Computed values

Within r2SCAN meta-GGA, an O vacancy near the interface of La-doped HfO2/SiO2 on Si(001) (4.8 Å into the amorphous HfO2 from interface 2, the first interface of SiO2 with HfO2, total charge +1, reaction: H in the O vacancy → the vacancy + H on a nearby anion) (remark: one path at one site in one model; not checked against measurements) is found to have a forward barrier of 2.71 eV.
Ta on Cu's site in Cu2O [Pn-3m] was studied in r2SCAN meta-GGA, where its distance from the Ta atom to its nearest neighbour, O (charge -2) equals 1.81 Å and its displacement of the Ta atom from the lattice site (charge -2) equals 0.18 Å.
an isolated pair of neutral Na and Br atoms (lowest electronic state found, relative to the separate atoms) was studied in scalar-relativistic CCSD(T) (remark: not checked against measurements), where its interaction energy (1.1 Å apart) equals 43.71 eV, its interaction energy (1.2 Å apart) equals 30.12 eV, its interaction energy (1.3 Å apart) equals 20.82 eV, its interaction energy (1.4 Å apart) equals 14.02 eV, its interaction energy (1.5 Å apart) equals 8.886 eV and its interaction energy (1.6 Å apart) equals 5.030 eV.
The N_O-Mg_Si associate in quartz (SiO2) [P3_221] (charge -1, spin 1, about C1 symmetry, nucleus: N with 1 Si at 1.76 Å and 1 Mg at 2.12 Å, part of the defect and with the most spin) was studied in r2SCAN on HSE06 geometries, where its quadrupole coupling eQVzz/h of ¹⁴N equals -5.46 MHz and its net spin on the atom (in its Voronoi cell) equals 1.781 electrons.
Within r2SCAN+rVV10//rev-vdW-DF2, the reaction HI* → H* + I* on Al/Ni-terminated NiAl(110) precovered with 10.7 O per nm² (0.94 nm² cell) (remark: the same calculation in rev-vdW-DF2 missed its lab check on clean surfaces' barriers; the surface itself rearranges; any barrier to entering the layer is left out; the saddle is mainly another motion than the bond's breaking) is found to have an energy of the transition state relative to the gas-phase reactant of -0.34 eV.
an isolated slab of 5 cation layers cleaved from bulk rutile TiO2 (P42/mnm) along the (101) plane (bare) was studied in r2SCAN on r2SCAN+rVV10 geometries (remark: not checked against measurements), where its surface energy (mean of both faces) equals 1.29 J/m² and its magnitude of the difference between its faces' vacuum levels equals 0.01 eV.
The point defect V_In in c-In2O3 (on the In site with 6 O neighbours at a mean 2.19 Å, net spin 2 μB at charge +1 and 1 μB at charge 0) was studied in DD-r2SCAN (remark: the same atoms are lower as another defect; the host also self-traps holes; such barriers missed their lab check, and real ones can be far lower), where its Marcus capture barrier (hole capture at charge 0) equals 0.02 eV.
Within HSE06 (partly with r2SCAN force constants) + T-matrix and Boltzmann transport, the point defect Au_Ga in ZB GaAs (charge -2, no free-carrier scattering) (remark: the same calculation in r2SCAN missed its lab check on dopants that give free carriers; the defect's scattering is probably a little low; from a small supercell, whose images affect the defect strongly) is found to have a lattice thermal conductivity at 300 K (1e17 defects/cm³) of 45.9 W/(m K), a lattice thermal conductivity at 300 K (1e18 defects/cm³) of 44.2 W/(m K), a lattice thermal conductivity at 300 K (1e19 defects/cm³) of 37.8 W/(m K), a lattice thermal conductivity at 300 K (1e20 defects/cm³) of 22.7 W/(m K) and a lattice thermal conductivity at 300 K (1e21 defects/cm³) of 8.63 W/(m K).
The point defect Pt_W in 2H-WSe2 [P6_3/mmc] was studied in HSE06 hybrid DFT, where its zero phonon line (electron capture at charge 0) equals 0.76 eV, its relaxation energy (electron capture at charge 0) equals 0.06 eV, its emission peak if radiative (electron capture at charge 0) equals 0.70 eV and its emission width at 300 K (electron capture at charge 0) equals 0.13 eV.
Within harmonic transition-state theory on rev-vdW-DF2, H–O bond cleavage in adsorbed OH, leaving H* and O*, on Al3Ta(110) with Al termination (remark: this method missed its lab check on barriers) is found to have a log10 of the forward rate constant in s⁻¹ (200 °C) of 4.5, a log10 of the forward rate constant in s⁻¹ (300 °C) of 6.0 and a log10 of the forward rate constant in s⁻¹ (400 °C) of 7.0.
Within HSE06 on r2SCAN geometries, an In atom (bonded to 4 O; to 5 O without the defect; 2.57 Å from the defect) at an O vacancy (charge 0; the missing O was bonded to 4 In; nearest metals In at 2.1 Å, In at 2.2 Å, In at 2.6 Å, In at 2.7 Å and Zn at 3.3 Å) in amorphous In-Zn oxide (In:Zn = 5:1) (remark: such values missed their lab check, which had only other elements; a learned potential made the glass; the structure isn't a minimum in HSE06) is found to have a quadrupole coupling C_Q of ¹¹⁵In of 370 MHz.
antimony-doped ZrO2 in the polar Pca2_1 phase, Sb on 12.5% of cation sites with compensating V_O on 3.12% of O sites (stress-free, one quasi-random Zr28Sb4O62 cell, single domain, axis 1 the long one and 3 along the polarization as counted from fluorite) was studied in GGA-PBEsol (remark: not checked against measurements; uncertain, as one strain is very soft; functionals disagree widely), where its piezoelectric constant d33 equals -4.5 pm/V.
Within PBE0-D3(BJ), gaseous IrCp(CO)(PH3) is found to have a dipole moment of 3.05 D, a HOMO energy of -5.40 eV, a computed HOMO-LUMO gap of 4.81 eV, a zero-point energy of 318.9 kJ/mol, a standard entropy at 298 K of 419 J/(mol K) and a harmonic wavenumber of the strongest infrared band of 2058 cm-1.
Within rev-vdW-DF2, C2H4* → 2 CH2* on Si-terminated CoSi2(111) (remark: not checked against measurements) is found to have a reaction energy (each species adsorbed separately) of -0.01 eV.
Nb3Ir [Pm-3n] was studied in r2SCAN meta-GGA, where its lattice constant a equals 5.149 Å. In the lab, Nb3Ir (Pm-3n) shows a = 5.135 Å (experimental value quoted from ICSD 640833).
Within r2SCAN+rVV10//rev-vdW-DF2, the surface reaction CH3_ads → CH2_ads + H_ads on NiSi(111), Ni/Si termination (remark: the same calculation in rev-vdW-DF2 missed its lab check) is found to have an activation barrier from the adsorbed reactant of 1.51 eV.
VOCl3 on the bare copper (111) surface (coverage 1.14 per nm², intact) was studied in r2SCAN+rVV10, where its shortest bond from adsorbate V to surface Cu equals 2.66 Å, its shortest bond from adsorbate Cl to surface Cu equals 2.38 Å, its shortest bond from adsorbate O to surface Cu equals 2.02 Å, its largest change in V-Cl bond length on adsorption equals 0.349 Å and its largest change in V-O bond length on adsorption equals 0.066 Å.
The reaction F* + H* → HF(g) (recombinative desorption) at neighbouring atoms of two dimers in one row (Ge-F and Ge-H) on otherwise clean Si(001)-2×1 (2.36 nm² cell) was studied in HSE06-D3(BJ)//r2SCAN+rVV10 (remark: not checked against measurements; a state with two lone dangling bonds may have a lower, spin-polarized form), where its reaction energy (to the separated products) equals 1.30 eV, its reaction energy (to the adsorbed products, before desorption) equals 1.02 eV and its desorption energy of the gaseous product equals 0.28 eV.
the gas-phase reaction AlH(CH3)I → Al(CH3)I + H was studied in ωB97M(2)//PBE0-D3(BJ) (remark: not checked against measurements), where its reaction enthalpy at 298 K equals 347.5 kJ/mol.
Within scalar-relativistic MP2, an isolated pair of neutral Kr and Sn atoms (lowest electronic state found, head-on collision, by centre-of-mass energy) (remark: not checked against measurements) is found to have a distance of closest approach (at 1 eV) of 2.441 Å, a distance of closest approach (at 3 eV) of 2.159 Å, a distance of closest approach (at 10 eV) of 1.829 Å, a distance of closest approach (at 30 eV) of 1.525 Å, a distance of closest approach (at 100 eV) of 1.195 Å and a distance of closest approach (at 300 eV) of 0.930 Å.
substitutional Y on the Hf site with a paired O vacancy at the 180° domain boundary on the (100) plane in polar Pca2₁ Hf0.5Zr0.5O2 (with the tetragonal pattern kept and the polar layers in register, cations ordered in planes that alternate along c, charge +1, defect at (0, 0, 0) and (0.25, -0.25, 0.25) of the non-polar parent's cell, 3-fold O site, one defect per 51 Å² of wall, wall moving with oxygen staying in its cation tetrahedron) was studied in r2SCAN+rVV10 (remark: not checked against measurements; depends on the cell's width), where its barrier for the same area of wall without the defect equals 0.281 eV.
one Mo atom on a perfect, vacancy-free 1H-MoSe2 ML sheet (freestanding) was studied in HSE06+rVV10 on r2SCAN+rVV10 geometries (remark: the same calculation in r2SCAN+rVV10 missed its lab check; a lower state that displaces an atom of the sheet isn't counted), where its binding energy (at its deepest site, against the free atom, positive if bound) equals 2.09 eV.
Within r2SCAN meta-GGA, wurtzite GaN with Li on 8.33% of the cation sites and P on 8.33% of the cation sites (stress-free, one quasi-random Ga40Li4P4N48 cell, single domain) (remark: not checked against measurements) is found to have a piezoelectric constant e31 of -0.39 C/m², a piezoelectric constant e15 of -0.23 C/m² and a piezoelectric constant e31,f of a clamped film of -0.49 C/m².
Within HSE06 hybrid DFT, an O vacancy with added N near the interface of amorphous Al2O3 on amorphous InGaZnO4 (0.2 Å into the amorphous InGaZnO4 from interface 1) (remark: one site in one model; a metastable level; includes a wider rearrangement of the stack; this method missed its lab check) is found to have a transition level above valence band of amorphous InGaZnO4 (+3/+2) of 1.51 eV.
An In atom (bonded to O and 2 C) of gaseous isopropoxodimethylindium (InMe2(OiPr)) (isolated molecule) was studied in RPBE ΔSCF on r2SCAN+rVV10 geometries (remark: its lab check passed, but lacked some of these elements; its calibration, in a metal, may not carry over), where its core-level In 3d5/2 binding energy (from the vacuum level, calibrated to one measured line) equals 450.58 eV.
Within PBEsol on HSE06 geometries, the H_i-B_Si associate in 4H-SiC [P6_3mc] (4H polytype, charge -1, spin 1/2, on the hexagonal site of Si, about C3v symmetry, nucleus: Si with 4 C at 1.88 to 1.91 Å, 3.09 Å from the atom with the most spin, mean of 6 alike) (remark: the isotropic part lacks core polarization) is found to have an isotropic ²⁹Si hyperfine coupling a of -6.50 MHz and an axial ²⁹Si hyperfine coupling b (A∥ = a + 2b) of -1.59 MHz.
Within HSE06-D3(BJ)//r2SCAN+rVV10, the reaction O-H* + MoO2Cl2 → O-MoO2Cl* + HCl at a full inhibitor layer of hexanethiol (bound by HexSH + OH* → C6H13S* + H2O; 4.5 per nm²), less one molecule per cell, on amorphous Al2O3 with 7.2 OH/nm² (1.11 nm² cell) (remark: not checked against measurements; one patch of a glass that a learned potential made; the separated products may be too high; the slab has a lower form) is found to have a reaction energy (from the separated reactants to the separated products) of 0.18 eV.
Within RPBE-D3//r2SCAN+rVV10, pyridine adsorbed on hydroxylated hexagonal La2O3(0001), with 10.0 OH per nm² (coverage 0.83 per nm², intact) (remark: not checked against measurements; one of several forms of this termination; the surface is metastable, as it has a lower form) is found to have an adsorption energy (negative if bound) of -0.60 eV.
Randomly placed Al atoms on Re sites in Re2Al [I4/mmm] (6.2 per 100 lattice sites, or 9% of the Re sites) was studied in GGA-PBEsol, where its root-mean-square displacement of the atoms from their lattice sites equals 0.07 Å and its largest principal strain against the perfect crystal at equal volume (in any cell, uncertain by up to 2 points) equals 2.2 %.
the unimolecular decomposition of the isolated, weakly bound AlH3(AsH3)⁻ complex to AlH3⁻ and AsH3 was studied in ωB97M-V//ωB97X-D3(BJ) (remark: not checked against measurements), where its dissociation energy at 0 K equals 0.77 eV.
the reaction CH2CHCCH2* + O* → CH2CCHCH* + OH* on Rh(111) was studied in optB88-vdW//rev-vdW-DF2 (remark: not checked against measurements), where its reaction energy (each species adsorbed separately) equals 0.28 eV.
Within r2SCAN meta-GGA, one oxygen atom introduced into the amorphous TaC structure (in one cell, at the highest saddle of the easiest endless path, with nearby atoms Ta 1.96, Ta 1.99, Ta 2.05 Å away) (remark: a learned potential made the glass) is found to have a Bader charge of O of -1.24 e, a rough partial volume of O of 9.4 Å³ and a largest displacement of a host atom (one of C) of 0.44 Å.